Simulation summary

At the N12 level, Ta7Cu6 in R-3m shows a D(E) averaged from about 0.4 eV below to about 0.4 eV above EF of 0.791 states/eV per atom.
According to BEEF-vdW, Sc₃HfCo₄ in Pmmm has a total magnetic moment per atom of 0.18 Bohr magnetons per atom.
According to SevenNet-0+D3(BJ) (machine-learned potential), C₈H₁₆N₂O₈S₂ in P1̄ (P = 6 GPa) has a volume of 7.3 Å³ per atom. Experimentally, C8H16N2O8S2 (P-1) at ambient pressure has a volume of 9.32 Å³/atom (295 K, diffraction).
At the EAM (force field) level, Fe₃Ni₅ in P4/mmm (remark: without LO-TO splitting) shows a highest-frequency Γ mode without LO–TO splitting of 308 1/cm.
According to PET-MAD-S 1.6 (machine-learned potential), ordered Pt₂CuIn₀.₅Ga₀.₅ in P4/mmm has a softest optical mode frequency at q = 0 (negative if unstable) of 24.74 1/cm.
At the DFT (PBEsol) level, Hg3SnSe2Br6 in C2/m shows an electron effective mass of 0.50 m_0.
At the r2SCAN meta-GGA level, SnPb₅SeTe₅ in Pm shows a volume of 33.7 Å³ per atom.
According to PET-OMAD-S (machine-learned potential), Mg₂Sc₂Pd₃Pt₉ in I4/mmm has a volume of 15.1 Å³ per atom.
According to DFT (PBEsol), SrPb2As2 in P-3m1 (on the lattice of SrCa2As2) has a D(E) averaged from about 0.2 eV below to about 0.2 eV above EF of 0.357 states/eV per atom, an elastic constant C11 of 37.87 GPa, an elastic constant C12 of 27.42 GPa, an elastic constant C13 of 52.67 GPa, an elastic constant C33 of 27.02 GPa and an elastic constant C44 of 2.22 GPa.
At the HSE06 hybrid DFT level, ordered MgSe₀.₂₅S₀.₂₅Te₀.₅ in Aem2 shows a computed electronic band gap of 3.04 eV.
According to rSCAN, Fr3KBr4 in Cmmm (+3% uniaxial strain along [010]) has an electron effective mass of 0.36 m_0.
According to r2SCAN meta-GGA, AgCu₂Bi₄ in R3̄m (P = 1.5 GPa) has a D(E) averaged from about 0.2 eV below to about 0.2 eV above EF of 0.433 states/eV per atom.
At the DFT (PBEsol) level, Y₃MnAl₃Sn₂ in P6̄2m shows a computed electronic band gap of 0.00 eV.
At the SevenNet-0 (machine-learned potential) level, Mg2HfAsO6 in R3 (remark: without LO-TO splitting) shows a highest-frequency Γ mode without LO–TO splitting of 712 1/cm.
According to r2SCAN meta-GGA, Ti5Pd2NiSi8 in Pm (+1% biaxial strain in the (001) plane) has a volume of 14.5 Å³ per atom.
According to r²SCAN-L, BaYPd4 in F-43m has a D(E) averaged from about 0.2 eV below to about 0.2 eV above EF of 0.620 states/eV per atom.